Calculated properties

When Ba3Al2SnO8 (Cm, monoclinic) is calculated with PBEsol, the average of the 5 shortest interatomic distances from the Sn site is 2.155 Å.
Experimentally, unstrained MoS2 (R3m) has a volume of 17.73 Å³/atom (diffraction). We ran PBE+D3(BJ) on 3R-molybdenum(IV) sulfide ((0001) in-plane biaxial strain of -2%) and found that its mean atomic volume is 16.7 Å³/atom.
Experimentally, MnZn3 (α) has an ordered moment of 2.5 μB (for Mn, neutron diffraction). When Cu3Au-type MnZn3 (AFM, alternating (110) planes) is calculated with PBEsol, the near-Fermi-level density of states (DOS, window half-width ≈ 0.4 eV) is 0.450 states/eV per atom and the maximum local spin moment is 3.083 Bohr magnetons.
We ran PBE+D3(BJ) on ordered Mg0.6Zn0.4Se (I4/mmm, tetragonal) (remark: doubtful: it includes the strain energy of another functional's geometry) and found that its formation energy per atom is -0.93 eV/atom.